Yb2Au3In5 (Cmc21): calculated and measured properties

Volume
- calculated, r²SCAN: 22.87 Å³/atom
- expt.: 22.70 Å³/atom (293 K, diffraction)